Computed values

| Formula | Space group | System | Functional | Result | experiment |
|---|---|---|---|---|---|
| (100) tetragonal RhNiP surface | P4/nmm | spin-restricted | r²SCAN | specific surface energy 1.88 J/m^2 | - |
| tetragonal OsMnCaGe₂ | I4̄m2 | - | r²SCAN | volume per atom 17.9 Å^3/atom | - |
| rhombohedral MoCr₃Se₆ | R3̄ | - | r²SCAN | magnetic moment per atom 0.00 Bohr magnetons per atom | - |
| triclinic TaKRb₂Se₄ | P1̄ | - | r²SCAN | heat of formation -1.33 eV atom⁻¹ | - |
| MnCuSeAt | P3m1 | - | r2SCAN+rVV10 | volume per atom 26.3 Å^3/atom | - |
| tetragonal BeCoFe₂Si₂ | I4/mmm | - | r²SCAN | D_calc 6.75 g cm⁻³; energy relative to competing phases 4 meV atom⁻¹; atomisation energy per atom 4.86 eV atom⁻¹; N(E_F) 0.41 per eV per atom | - |
| CsCdBr3 | P63/mmc | - | r²SCAN | volume per atom 35.2 Å^3/atom | CsCdBr3 (P63mc): volume 34.87 Å³/atom (293 K, diffraction) |
| orthorhombic FeAgOBr₂ | Pmmn | - | r2SCAN+U+rVV10 | largest atomic magnetic moment 3.85 μB; magnetic polarization J 0.00 T; FM stabilisation energy against the most favourable competing order -108 meV per magnetic atom | - |
| triclinic OsNa₂SbO₆ | P1̄ | - | r²SCAN | D_calc 6.65 g cm⁻³; energy relative to competing phases 60 meV atom⁻¹; atomisation energy per atom 4.54 eV atom⁻¹ | - |
| orthorhombic Ga₂InOs | Pmn2₁ | - | HSE | calculated E_g (direct) 1.39 eV | - |
| monoclinic Ag₃CsSe₂ | C2/m | - | r2SCAN+rVV10 | calculated E_g (direct) 0.85 eV | - |
| Au3Ti4N3 | R-3m | - | r²SCAN | volume per atom 12.7 Å^3/atom | - |
| monoclinic V₄Fe₂O₁₃ | C2/m | - | r2SCAN+U | magnetic moment per atom 0.00 Bohr magnetons per atom | - |
| monoclinic Cu₈Rb₃S₆ | C2/m | - | r²SCAN | heat of formation -0.61 eV atom⁻¹ | - |
| orthorhombic Pt₃Pd₂NiFe₂ | Pmm2 | - | r²SCAN | magnetic moment per atom 1.23 Bohr magnetons per atom | - |
| orthorhombic VMg₃O₄ | Cmmm | - | r²SCAN | largest atomic magnetic moment 2.16 μB; magnetic polarization J 0.00 T; FM stabilisation energy against the most favourable competing order -178 meV per magnetic atom | - |
| Ba2SrTeO6 | R-3 | - | an optimally tuned hybrid (PBE-based, with a spin-orbit correction) | calculated optimally tuned hybrid-functional separation between the lowest direct gap and the fundamental gap 0.12 eV | - |
| CoMnO2 | Pmn21 | - | r2SCAN+U | calculated E_g 1.14 eV | - |
| α-AlCaF₅ | - | - | r²SCAN | D_calc 2.95 g cm⁻³; energy relative to competing phases 4 meV atom⁻¹; atomisation energy per atom 5.46 eV atom⁻¹ | - |
| NbIrGe | Pnma | - | r²SCAN | volume per atom 15.6 Å^3/atom | volume 15.52 Å³/atom (diffraction) |
| Ca2Pd6Cu11 | R-3m | - | r²SCAN | volume per atom 14.6 Å^3/atom | - |
| orthorhombic GaAu | Pnma | - | r²SCAN | volume per atom 17.7 Å^3/atom | volume 17.14 Å³/atom (diffraction) |
| trigonal AcLiTeF₂ | P3̄m1 | - | HSE | calculated E_g (direct) 3.52 eV; D_calc 6.46 g cm⁻³; energy relative to competing phases 33 meV atom⁻¹ | - |
| CaGdAlO4 | I4mm | - | r²SCAN | heat of formation -3.47 eV atom⁻¹ | - |
| vacancy-ordered double perovskite Cs2PdCl6 | Fm-3m | - | GGA-PBE | magnetic moment per atom 0.00 Bohr magnetons per atom | - |
| orthorhombic Pt₂FeMn | Pmmm | - | r²SCAN | magnetic moment per atom 0.00 Bohr magnetons per atom | - |
| monoclinic TcAgF₇ | Pc | - | r2SCAN+rVV10 | volume per atom 14.4 Å^3/atom | - |
| KCaF3 | Pnma | - | GGA-PBE | calculated E_g (direct) 6.68 eV | band gap 10.86 eV |
| monoclinic MoBaO₃ | P2₁/m | - | a test of r2SCAN+U's magnetic order (no splitting calculated) | HSE06-calculated average altermagnetic (AM) splitting of opposite-spin bands 0.000 eV | - |
| orthorhombic ordered Cs₀.₇₅Li₀.₂₅Pb | Cmcm | - | GGA-PBE | D_calc 5.54 g cm⁻³; energy relative to competing phases 72 meV atom⁻¹; atomisation energy per atom 2.14 eV atom⁻¹ | - |
| hexagonal NiPCl₇ | P6₃ | - | r²SCAN | volume per atom 26.3 Å^3/atom | - |
| TlNi2Se2 | I4/mmm | - | r²SCAN | bulk modulus 48 GPa | - |